Computed values

Crystal & Space group & System & Theory & Remark & Result & experiment \\
\hline
trigonal RhRu & P-3m1 & - & GGA-PBEsol & - & electronic density of states near the Fermi level (within about 0.2 eV) 0.997 states/eV per atom; Fermi velocity averaged over the Fermi surface 4.645 10⁵ m/s; G$_{VRH}$ 154.1 GPa; Young's modulus E in the Hill approximation 398.2 GPa; elastic tensor component C$_{11}$ 566.7 GPa; elastic tensor component C$_{12}$ 195.0 GPa & - \\
hexagonal BN & P-6m2 & -3% (0001) biaxial strain & rev-vdW-DF2 & - & a 2.436 angstrom; c-axis length 6.483 angstrom; theoretical density 2.473 g/cm3; mean nearest-neighbor separation 1.407 angstrom; shortest B nearest-neighbour distance 1.407 angstrom; longest B bond length in the first coordination shell 1.407 angstrom & unstrained BN (phase not stated): density 2.25 g/cm³ (300 K); unstrained BN (α, hexagonal, P-6m2): a = 2.504, c = 6.661 Å \\
tetragonal Ga$_{2}$RuNb & I-4m2 & constrained to the NbRuAl$_{2}$ lattice & GGA-PBE & - & calculated energy band gap 0.00 eV & - \\
zinc-blende GaSb & F-43m & +1.5% biaxial strain in the (110) plane & GGA-PBEsol & - & G$_{VRH}$ 30.68 GPa; Young's modulus E in the Hill approximation 75.72 GPa; strain energy 3.751 meV/atom; direction-averaged in-plane stress σ$_{ip}$ (positive for tension) 1.530 GPa; ν$_{H}$ 0.234; polycrystalline longitudinal sound velocity 4.019 km s⁻¹ & unstrained GaSb (F-43m): Young's modulus 85 GPa (polycrystal, 298 K), longitudinal speed of sound 4.3 km/s; unstrained GaSb (sphalerite, F-43m): Poisson's ratio 0.3; unstrained GaSb (zincblende, F-43m): shear modulus 35.4 GPa (isotropic polycrystal average) \\
rhombohedral GaBP$_{2}$ & R3m & under uniaxial strain of +1.5% in the [11-20] direction & GGA-PBEsol & doubtful: the gap is so narrow that the bands may be inverted & m$_{h}$* (harmonic average over directions) 0.262 mₑ & - \\
Ta2Si & I4/mcm & at 12 GPa & GGA-PBEsol & - & volume 15.1 Å^3/atom & - \\
hcp Li & - & under uniaxial strain of +3% in the [0001] direction & MEAM (force field) & - & volume 21.7 Å^3/atom & unstrained Li (P63/mmc): volume 21.34 Å³/atom (78 K, diffraction) \\
HfVWC2 & R3m & - & r²SCAN & - & electronic density of states near the Fermi level (within about 0.2 eV) 0.296 states/eV per atom & - \\